Calculated properties

Zn5S4Te (R3m) by Stillinger-Weber (force field) -> modulus of rigidity (Hill average) 34.87 GPa, Hill Young's modulus EH 94.29 GPa, elastic stiffness coefficient c11 184.4 GPa, elastic stiffness coefficient c12 95.13 GPa, elastic stiffness coefficient c13 72.27 GPa, elastic stiffness coefficient c33 130.9 GPa
YZn₃Al₄ (P4/mmm) by LDA -> V/N 17.2 Å³/atom
TiCoAl₂ (P4/mmm) by HSE06 -> near-Fermi-level density of states (DOS, window half-width ≈ 0.2 eV) 0.367 states/eV per atom, near-EF spin polarization -3.03 %, maximum atom-resolved spin moment 1.800 Bohr magnetons
ZrPdGa (P6̄m2) by HSE06 (remark: without LO-TO splitting) -> top zone-centre optical mode 223 1/cm
LaMnGa (P4/nmm) by PBEsol (remark: not the ground state; without LO-TO splitting) -> top zone-centre optical mode 232 1/cm
wurtzite beryllium oxide by r2SCAN -> theoretical Eg (direct) 8.523 eV; vs experimental value: band gap = 10.6 eV
TiMo₃S₅Te₃ (P3m1) by rVV10 -> lowest zone-center optical phonon frequency (negative if imaginary) 15.91 1/cm
kesterite BeCu₂SnSe₄ by r2SCAN+SOC -> directionally averaged hole effective mass (harmonic mean) 0.215 m₀
chalcopyrite-type BeSiP₂ by r2SCAN (remark: without LO-TO splitting) -> top zone-centre optical mode 595 1/cm
BeZn3S4 (R3m), +1.6% uniaxial strain along [1-100] by r2SCAN -> static k value 8.5
Sc4Zr2In2ON (I4/mmm) by PBEsol -> V/N 17.3 Å³/atom
HfTi₂Rh₃Ni₂B (Amm2) by MACE-MPA-0 (machine-learned potential) -> modulus of rigidity (Hill average) 70.06 GPa, Hill Young's modulus EH 186.9 GPa, highest Γ-point phonon frequency of the simulation cell 473.5 1/cm, ΔH_mix relative to Hf₃Rh₃Ni₂B (P6̄2m) and Ti₃Rh₃Ni₂B (P6̄2m) 11.94 meV/atom, Poisson's ratio νH in the Hill approximation 0.334, longitudinal wave velocity of the polycrystalline aggregate 5.361 km s⁻¹
La₃YO (Pm3̄m), at 2 GPa by MACE-MPA-0 (machine-learned potential) -> V/N 27.0 Å³/atom
rhombohedral graphite (carbon), -2% uniaxial strain along [11-20] by SCAN+rVV10 -> V/N 8.5 Å³/atom; vs experimental value: unstrained C (R-3m): volume = 8.74 Å³/atom (diffraction)
AgIr2Sn2 (P-3m1) by MACE-MPA-0 (machine-learned potential) -> V/N 19.4 Å³/atom
InAsS3Se (P1) by PBEsol -> Debye temperature derived from elastic moduli 180.1 K
BaSrPd₂Al₄ (Amm2) by r2SCAN -> ΔEf -0.65 eV/atom
TaV₂ Laves phase (Fd3̄m) by PET-OMAD-S (machine-learned potential) (remark: without LO-TO splitting) -> top zone-centre optical mode 388 1/cm
B2NP (Pmn21), -0.75% uniaxial strain along [010] by PBEsol+D3 -> V/N 8.5 Å³/atom
Ag₄SiGeSeS₅ (Cm) by LDA -> near-Fermi-level density of states (DOS, window half-width ≈ 0.4 eV) 0.090 states/eV per atom
MnInGaTe₄ (I4̄), on the lattice of MgInGaTe4 by r2SCAN (remark: without LO-TO splitting) -> top zone-centre optical mode 201 1/cm
Fe₂CoPt₂Ni (P4mm) by HSE06 (remark: doubtful: the cell isn't fully relaxed) -> near-Fermi-level density of states (DOS, window half-width ≈ 0.2 eV) 0.353 states/eV per atom, near-EF spin polarization -41.83 %, maximum atom-resolved spin moment 3.511 Bohr magnetons
TiFeMo (Imma) by PBEsol (remark: without LO-TO splitting) -> top zone-centre optical mode 368 1/cm
Mo₃As (Pm3̄n) by HISS -> V/N 14.6 Å³/atom